First-principles data

Zn₄GeSiO₈ (I-4) / GGA-PBEsol / electron effective mass 0.29 m_e
hafnium silicate (HfSiO₄) (P-42₁m), at 2.5 GPa / r2SCAN+rVV10 / hole mass (harmonic mean over directions) 2.100 m_e
MoSnS₄ (C2/m) / HSEsol / calculated band gap 0.00 eV
hcp rhenium / PBE+rVV10L (remark: doubtful) / mean Fermi velocity 5.022 10⁵ m/s
MgCdTe₂ (R3m), -2% biaxial strain in the (0001) plane / GGA-PBEsol / electron effective mass 0.11 m_e
wurtzite LiF (P63mc), -2% biaxial strain in the (11-20) plane / GGA-PBEsol (remark: without LO-TO splitting) / highest zone-center phonon 527 cm-1 [experimental value: unstrained LiF (Fm-3m): highest zone-centre phonon = 305.2 cm⁻¹]
MnFe₃ (Pmm2) / GGA-PBEsol / lowest optical phonon at the zone centre (negative if imaginary) 167.7 cm⁻¹
CuPt-ordered InGaP₂, +3% biaxial strain in the (0001) plane / GFN1-xTB (tight binding) / lowest optical phonon at the zone centre (negative if imaginary) 55.99 cm⁻¹
Ni2PBr (P-6m2) / GGA-PBEsol / formation energy -0.24 eV/atom
Pb₂Zn₂S₃Se (P3m1) / rev-vdW-DF2 / calculated band gap 0.71 eV
hexagonal Fe₃Sn, spins ferromagnetic / GGA-PBE / magnetic moment 1.73 μB/atom [experimental value: Fe3Sn (P63/mmc): saturation moment per atom = 1.7 μB (single crystal, 2 K, SQUID magnetometry)]
CSi₇ (Amm2), -1.2% biaxial strain in the (100) plane / MEAM (force field) / volume 17.4 Å³/atom
IrNiGeSi (P2₁/m) / PET-OMat-S (machine-learned potential) (remark: without LO-TO splitting) / highest zone-center phonon 402 cm-1
NaInO2 (R-3m), +0.8% biaxial strain in the (0001) plane / revPBE+D3 / electron effective mass 0.27 m_e
GeSn2C3 (P3m1), at 8 GPa / rev-vdW-DF2 / density of states within about 0.2 eV of the Fermi level 0.249 states/eV per atom
Co₃Pd (P4/mmm) / DFT-LDA / density of states within about 0.2 eV of the Fermi level 1.133 states/eV per atom / mean Fermi velocity 3.137 10⁵ m/s / spin polarisation near the Fermi level -71.41 % / largest spin moment on one atom 1.761 μB
Ti₂NF₂Br (Pmmm) / GGA-PBEsol / density of states within about 0.2 eV of the Fermi level 0.386 states/eV per atom
Ge4SSe7 (C2) / PET-OMat-S+D3(BJ) (machine-learned potential) (remark: doubtful: it relaxed to a cell whose proportions differ from the given one's by over 8%) / shear modulus (Hill average) 15.85 GPa / Young's modulus (Hill average) 38.18 GPa / Poisson's ratio (Hill average) 0.205 / longitudinal speed of sound in a polycrystal 3.008 km/s / transverse speed of sound in a polycrystal 1.833 km/s / elastic Debye temperature 204.3 K
SnCrO5 (Pm) / GGA-PBEsol / mean distance from the Cr site to its 6 nearest neighbours 1.849 Å
Sn₂PbSeTe₂ (P3m1) / GGA-PBEsol (remark: without LO-TO splitting) / highest zone-center phonon 141 cm-1
AuAgSn₂ (Pmma) / AM05 (remark: doubtful: it includes the strain energy of another functional's geometry) / formation energy -0.10 eV/atom
Hf₃NbO₈ (Pmm2), -2.25% uniaxial strain along [001] / PET-OMAD-S (machine-learned potential) / volume 10.5 Å³/atom
K₂Na₂OCl₂ (I4/mmm) / PBE+D3(BJ) / electron effective mass 0.45 m_e
InGa₂ScN₄ (P-42m), -2% uniaxial strain along [100] / GFN1-xTB (tight binding) / volume 11.9 Å³/atom
Sr₂CaHf₂O₇ (I4mm) / PBEsol0 / calculated smallest direct gap 6.112 eV
TiTaGeSi₃ (C222), -1.5% biaxial strain in the (010) plane / r²SCAN / volume 14.3 Å³/atom
scandium aluminate (ScAlO₃) (R3), R3 order with 50% unlike pairs / GGA-PBEsol / volume 10.1 Å³/atom [experimental value: ScAlO3 (Pnma): volume = 9.30 Å³/atom (293 K, diffraction)]
MgTiGeO₅ (Amm2), +3% biaxial strain in the (100) plane / rigid-ion Morse (force field) / volume 11.6 Å³/atom
Cu₁₂AlZnBi₂ (P-6m2), -0.8% uniaxial strain along [11-20] / GGA-PBEsol / density of states within about 0.4 eV of the Fermi level 0.316 states/eV per atom / energy relative to the unstrained cell 0.135 meV/atom / uniaxial stress, positive in tension -0.517 GPa
rubidium graphite (RbC₈) (P6/mmm), -3% biaxial strain in the (0001) plane / CHGNet 0.3.0 (machine-learned potential) / volume 14.3 Å³/atom
Ba₃Eu₂Hg₅Sn (P-6m2) / PBE+U / magnetic moment 1.35 μB/atom
cubic barium zirconate (Pm-3m) / GGA-PBEsol (remark: without LO-TO splitting) / highest zone-center phonon 508 cm-1 [experimental value: highest zone-centre phonon = 516 cm⁻¹ (cubic perovskite, single crystal, infrared reflectivity with Kramers-Kronig analysis)]